DFT results

We ran PET-OMAD-S (machine-learned potential) on Zn5Au2Mg5 [Pm] and found that its ΔHf is -0.04 eV atom⁻¹.
We ran PBE+D3(BJ) on a nanosheet of SnSSe [Pm] (1L) and found that its computed energy gap is 0.82 eV. In experiments on SnSSe (alloy, P-3m1), the band gap is 1.59 eV (nanostructure, diffuse reflectance).
We ran DFT-PBEsol on Ta2ZrC3(10-10) surface [P-3m1] (5.5 Å thick film) and found that its N(E) within ~0.2 eV of EF is 0.546 states/eV per atom.
We ran PBE+D3(BJ) on a sheet of HfVSe4 [P2/m] (1 layer) and found that its N(E) within ~0.2 eV of EF is 0.441 states/eV per atom, its degree of spin polarisation around EF is 78.44 % and its highest spin magnetic moment among all atomic sites is 1.196 μB.
We ran DFT-PBE on MnMg2B6(001) surface [C2/m] (6.2 Å thick film) and found that its specific surface energy is 1.79 J/m^2.
When B1 LiCl(110) surface (7.2 Å thick film) is calculated with optB88-vdW, the ionisation energy is 6.78 eV.
We ran DFT-PBE on Ga8ZnPt(010) surface [C222] (11.5 Å thick film) and found that its mean NN distance is 2.570 Å, its film thickness (nucleus to nucleus) is 8.727 Å and its minimum atomic pair distance r_min is 2.553 Å.
We ran DFT (r2SCAN) on H_i⁰ in hexagonal TaB2 (24-atom host supercell) and found that its N(E) within ~0.4 eV of EF is 0.297 states/eV per atom.
When WMo2Ta2HfC6 [Pm] is calculated with DFT (LDA) (remark: doubtful: it includes the strain energy of another functional's geometry), the enthalpy of mixing ΔH_mix from the Pm end members HfTa2Mo3C6 and HfTa2W3C6 is -2.359 meV per atom.
When a neutral N vacancy in WC-type NbN [P-6m2] (36-atom cell, Nb-rich) is calculated with DFT-PBE, the ΔEf is 1.94 eV.
When Al4CoRh2Ru [P4mm] is calculated with PET-OMat-S (machine-learned potential), the elastic constant C44 is 112.1 GPa, the νH is 0.258, the speed of sound (longitudinal, polycrystalline) is 6.613 km s⁻¹, the speed of sound (shear waves, polycrystal) is 3.778 km s⁻¹ and the ΘD (elastic) is 530.5 K.
When Ir3TeSe5 [Cm] is calculated with DFT-PBEsol, the mean atomic volume is 19.9 Å3/atom.